Computed values

Formula, Space group, System, expt., Functional, Result
MnReBr₂Cl₄, No. 5, -, -, r2SCAN+U, ΔE_f -1.03 eV/atom
BaTa2O6, P-31m, -, -, PBE, atomic volume 16.0 A^3/atom
CaY₃H₆, No. 166, -, -, r2SCAN, atomic volume 14.3 A^3/atom
Li₃Fe₃Te₂O₁₂, No. 3, -, -, r2SCAN, total magnetic moment per atom 0.00 μB/atom
Na₂CaCu₂As₂, No. 6, -, -, r2SCAN, atomic volume 23.5 A^3/atom
AlP3O9, C2/c, -, "AlP3O9 (P21/c): volume = 13.98 Å³/atom (296 K, diffraction)", r2SCAN, atomic volume 11.7 A^3/atom
BaTaSe3, P63/mmc, -, -, r2SCAN, ρ 6.91 g/cm3; energy relative to competing phases 4 meV/atom; cohesive energy 5.04 eV/atom; density of states at the Fermi level 0.26 per eV per atom
Tl₆SnI₁₀, No. 146, -, -, r2SCAN+rVV10, ρ 6.59 g/cm3; energy relative to competing phases 21 meV/atom; cohesive energy 2.50 eV/atom
BaPtHg, No. 62, -, -, r2SCAN, total magnetic moment per atom 0.00 μB/atom
Nb₅O₁₁, No. 115, -, -, r2SCAN, ΔE_f -2.75 eV/atom
Ba2PtO3, Immm, -, -, HSE06, atomic volume 17.5 A^3/atom
WReOs₂B₂, No. 156, -, -, r2SCAN, B_0 367 GPa
Rb₄BaU₃O₁₂, No. 166, -, -, r2SCAN+rVV10, total magnetic moment per atom 0.00 μB/atom
Be10Al2C5N2, R-3m, no spin, -, r2SCAN, ρ 2.69 g/cm3; cohesive energy 5.39 eV/atom
CrVO4-type aluminium phosphate, -, -, "AlPO4 (P3221): volume = 12.88 Å³/atom (298 K, diffraction)", PBE, atomic volume 10.1 A^3/atom
IrIn₄, No. 229, -, -, r2SCAN, ΔE_f -0.10 eV/atom
Ba₂Pd₂Pb, No. 127, -, -, r2SCAN, atomic volume 28.9 A^3/atom
MgFeMo₂O₈, No. 13, -, -, r2SCAN+U, ΔE_f -2.12 eV/atom
ZnBe₂S₃, No. 115, -, -, HSE06, atomic volume 16.1 A^3/atom
Bi₂HfO₄Se, No. 7, -, -, r2SCAN+rVV10, theoretical E_g (direct) 1.99 eV
V₃TeI₇, No. 8, -, -, r2SCAN+U+rVV10, highest magnetic moment on any atom 2.08 Bohr magnetons; net magnetization 0.19 T; energy advantage of parallel spin alignment over the best alternative arrangement 3 meV per magnetic atom
IrTa₃S₆, No. 182, -, -, r2SCAN, ΔE_f -1.07 eV/atom
BaSrZrO₄, No. 57, -, -, r2SCAN, total magnetic moment per atom 0.00 μB/atom
Sr2FeHfO6, R-3, -, -, r2SCAN+U, atomic volume 12.6 A^3/atom